Calculated properties

- SnGe2SeTe2 [Cm, monoclinic], Bi dopant on a Te site (site 1 of 2), 1/8 substitution: DFT-r2SCAN lattice constant a 7.902 Å, lattice constant b 4.165 Å, lattice constant c 10.29 Å, mean distance from the doped site to its 6 nearest neighbours 3.081 Å, change in volume per atom -0.582 %
- Ge2SbAlTe5 [P3m1, trigonal]: rev-vdW-DF2 lattice constant a 4.183 Å, lattice constant c 16.96 Å
- MgHgZn2S4 [P3m1, trigonal], As dopant on a S site (next to 3 Hg and 1 Zn), 1/16 substitution: DFT-PBE lattice constant a 3.975 Å, lattice constant c 13.23 Å, mean distance from the doped site to its 4 nearest neighbours 2.529 Å, change in volume per atom 0.551 %
- SnNbS4 [P3m1], Cr substituting for Nb, 1 in 4: rev-vdW-DF2 lattice constant a 3.532 Å, lattice constant c 11.76 Å, mean distance from the doped site to its 6 nearest neighbours 2.445 Å, change in volume per atom -0.161 %
- Mn3NiTe4 [P2/m, monoclinic]: DFT-PBE lattice constant a 5.753 Å, lattice constant b 4.106 Å, lattice constant c 7.260 Å, β of the conventional cell 90.07 °
- InAl5 [C2/m, monoclinic]: DFT-PBE lattice constant a 5.079 Å, lattice constant b 9.107 Å, lattice constant c 4.998 Å
- ScAl3N4 [Pm, monoclinic]: DFT-PBEsol lattice constant a 5.031 Å, lattice constant b 3.206 Å, lattice constant c 5.614 Å, β of the conventional cell 90.30 °
- Zn6S5Se [P3m1, trigonal], As dopant on a S site (site 5 of 5), 1/20 substitution: DFT-r2SCAN lattice constant a 3.837 Å, lattice constant c 19.01 Å, mean distance from the doped site to its 4 nearest neighbours 2.404 Å, change in volume per atom 0.539 %
- MgPb3Se4 [R-3m, rhombohedral]: DFT-r2SCAN lattice constant a 4.231 Å, lattice constant c 42.11 Å
- β-InSe [P63/mmc], P substituting for Se, 1 in 16: PBE+D3(BJ) lattice constant a 4.048 Å, lattice constant c 16.56 Å, mean distance from the doped site to its 3 nearest neighbours 2.519 Å, change in volume per atom -0.998 %
- Ti4Sb3 [I-43d, cubic], Cd dopant on a Sb site, 1/12 substitution: DFT-PBEsol lattice constant a 8.099 Å, mean distance from the doped site to its 8 nearest neighbours 2.863 Å, change in volume per atom -0.246 %
- Hg2Zn3S4Se [Imm2]: DFT-PBEsol lattice constant a 3.940 Å, lattice constant b 3.961 Å, lattice constant c 28.42 Å, density 6.024 g/cm³, mean distance to the nearest neighbour 2.388 Å, shortest distance between two atoms 2.336 Å
- CsAuTe [Pmma], under -2.4% of biaxial strain in the (001) plane: DFT-PBEsol lattice constant a 5.781 Å, lattice constant b 5.259 Å, lattice constant c 7.389 Å [experimental value: CsAuTe (Pmma): a = 6.211, b = 5.327, c = 7.172 Å (diffraction, on the paper's own axes)]
- La2Sb [I4/mmm, tetragonal], Pb dopant on a Sb site, 1/10 substitution: DFT-r2SCAN lattice constant a 4.668 Å, lattice constant c 18.29 Å, mean distance from the doped site to its 9 nearest neighbours 3.432 Å, change in volume per atom 0.539 %
- monoclinic ZrO2: DFT-PBE lattice constant a 5.191 Å, lattice constant b 5.245 Å, lattice constant c 5.379 Å [experimental value: a = 5.147, b = 5.205, c = 5.319 Å (powder XRD, on the paper's own axes)]
- LaPt2Si2 [P4/nmm, tetragonal]: DFT-r2SCAN lattice constant a 4.299 Å, lattice constant c 9.892 Å, density 10.63 g/cm³, mean distance to the nearest neighbour 2.625 Å, shortest distance between two atoms 2.456 Å [experimental value: a = 4.291, c = 9.836 Å (polycrystal, 295 K, powder X-ray diffraction)]
- Fe3Pt, (111) film, about 9 Å thick: DFT-PBE lattice constant a 5.286 Å, mean distance to the nearest neighbour 2.612 Å, height between the outermost atoms 6.457 Å
- Sn2GeSeTe2 [P3m1, trigonal], Cu dopant on a Sn site (3-fold site), 1/8 substitution: DFT-r2SCAN lattice constant a 4.217 Å, lattice constant c 11.34 Å, mean distance from the doped site to its 3 nearest neighbours 2.407 Å, change in volume per atom -2.144 %
- HfSiO4 [Cmmm, orthorhombic]: DFT-PBE lattice constant a 6.388 Å, lattice constant b 6.580 Å, lattice constant c 2.974 Å, density 7.188 g/cm³, mean distance to the nearest neighbour 1.863 Å, mean distance from Hf to its 6 nearest neighbours 2.074 Å [experimental value: HfSiO4 (hafnon, zircon type, I41/amd): density 7 g/cm³]
- Al4P3Sb [R3m, rhombohedral], Fe dopant on an Al site (site 4 of 4), 1/16 substitution: DFT-PBEsol lattice constant a 3.946 Å, lattice constant c 39.43 Å, mean distance from the doped site to its 4 nearest neighbours 2.323 Å, change in volume per atom -1.040 %
- LuOs2 [P6_3/mmc, hexagonal]: DFT-r2SCAN lattice constant a 5.231 Å, lattice constant c 8.768 Å, density 17.75 g/cm³, mean distance to the nearest neighbour 2.738 Å, mean distance from Lu to its 16 nearest neighbours 3.125 Å [experimental value: a = 5.254, c = 8.661 Å (C14)]
- Zr6FeTe2 [P31m, trigonal], Br dopant on a Te site, 1/6 substitution: DFT-r2SCAN lattice constant a 7.790 Å, lattice constant c 3.589 Å, mean distance from the doped site to its 9 nearest neighbours 2.983 Å, change in volume per atom -0.907 %
- TlInP2 [Cm, monoclinic], biaxially strained by -2% in the (11-20) plane ({110} in cubic notation): DFT-PBE lattice constant a 7.245 Å, lattice constant b 4.330 Å, lattice constant c 7.243 Å
- In3AsSb2 [Cm, monoclinic], Si dopant on a Sb site, (001)-oriented, in-plane biaxial strain of +2.25%, 1 of 10 sites doped: DFT-PBEsol lattice constant a 7.679 Å, lattice constant b 13.84 Å, lattice constant c 4.615 Å, mean distance from the doped site to its 4 nearest neighbours 2.610 Å, change in volume per atom -1.276 %